{"compound": "GdKTe2", "space_group": "R-3m", "system": "+1.5% [1-100] uniaxial strain, lateral dimensions fixed", "method": "DFT-PBEsol", "remark": "doubtful: the result may have an error that comes from the set-up or the analysis", "direction-averaged hole mass mh (harmonic mean) [mₑ]": 0.298}
{"compound": "BeHg3S4", "space_group": "P-43m", "system": "at 0.5 GPa", "method": "DSH", "theoretical smallest direct gap [eV]": 1.595, "median ħω of optical transitions [eV]": 5.667}
{"compound": "niobium monosulfide", "space_group": "P6_3/mmc", "system": "input structure: wurtzite (B4)", "method": "DFT-PBEsol", "remark": "doubtful", "average DOS within approximately ±0.2 eV of the Fermi level [states/eV per atom]": 1.071}
{"compound": "Pb7Gd3", "space_group": "Cmmm", "method": "DFT-HSE06", "average volume per atom [Å³/atom]": 28.8}
{"compound": "SnReTeS2Se", "space_group": "Cm", "system": "(010) plane strained biaxially by -1.5%", "method": "HISS", "average DOS within approximately ±0.4 eV of the Fermi level [states/eV per atom]": 0.268}
{"compound": "Mo2ZnMgN4", "space_group": "P-3m1", "system": "-3.6% [0001] uniaxial strain", "method": "DFT-PBEsol", "direction-averaged hole mass mh (harmonic mean) [mₑ]": 0.614, "strain energy per atom [meV/atom]": 24.32, "longitudinal stress in uniaxial tension (+) or compression (−) [GPa]": -22.47}
{"compound": "C40 VSi2", "space_group": "P6222", "system": "-0.5% biaxial strain in the (11-20) plane", "experiment": "unstrained VSi2 (P6422): volume 12.82 Å³/atom (diffraction)", "method": "CHGNet 0.3.0 (machine-learned potential)", "average volume per atom [Å³/atom]": 12.7}
{"compound": "Au4Li3NaBr8", "space_group": "R-3m", "system": "(0001) plane strained biaxially by -1.2%", "method": "PET-MAD-S 1.6 (machine-learned potential)", "strain energy per atom [meV/atom]": 0.596, "mean in-plane stress σ∥ (positive = tensile) [GPa]": -0.292}
{"compound": "NbTiCr2N4", "space_group": "Cm", "method": "vdW-DF-cx", "remark": "doubtful: it includes the strain energy of another functional's geometry", "formation enthalpy [eV/atom]": -1.30}
{"compound": "Ca2CuF8", "space_group": "C2/m", "method": "GAM", "max. atomic spin moment ms [μB]": 0.495}
{"compound": "Al4CuNiCo2", "space_group": "Amm2", "method": "PET-OMat-S (machine-learned potential)", "remark": "without LO-TO splitting", "highest-frequency Γ mode without LO–TO splitting [1/cm]": 368}
{"compound": "Ni2PdPtMn2", "space_group": "P4/mmm", "system": "at p = 4 GPa", "method": "DFT-HSE06", "net magnetic moment μ [μ_B/atom]": 1.80}
{"compound": "Y2Sn", "space_group": "P4/nmm", "method": "DFT (LDA)", "average volume per atom [Å³/atom]": 27.1}
{"compound": "ScRbTe2", "space_group": "R-3m", "method": "AM05", "theoretical bandgap [eV]": 0.77}
{"compound": "AlTlPo2", "space_group": "I4/mcm", "method": "DFT-r2SCAN", "electron effective mass [mₑ]": 0.32}
{"compound": "ScLa5As6", "space_group": "C2/m", "method": "PET-OMAD-S (machine-learned potential)", "average volume per atom [Å³/atom]": 27.5}